First-principles data

Compound, Space group, Functional, Remark, Formation energy from the elements [eV per atom], experiment
rock salt barium sulfide, -, r²SCAN, -, -2.43, formation enthalpy = -460.2 kJ/mol (298.15 K)
tetragonal YC2, I4/mmm, GGA-PBEsol, -, -0.24, "formation enthalpy = -90.9 kJ/mol (give or take 0.059, at 298 K, by Knudsen effusion mass spectrometry)"
AlInO3, Imma, GGA-PBEsol, -, -2.43, -
Ga9InY2N12, P1, r²SCAN, -, -0.69, -
BiAgPCl, R3m, rev-vdW-DF2, -, -0.25, -
wurtzite aluminum antimonide, P6_3mc, PBE+D2, doubtful: it includes the strain energy of another functional's geometry, -0.11, "AlSb (zincblende, F-43m): formation enthalpy = -50.2 kJ/mol, or -0.26 eV/atom (300 K)"
scheelite zirconium germanate, -, GGA-PBEsol, -, -2.69, -
Sn2SiGeO8, Cmmm, MACE-MPA-0 (machine-learned potential), -, -1.97, -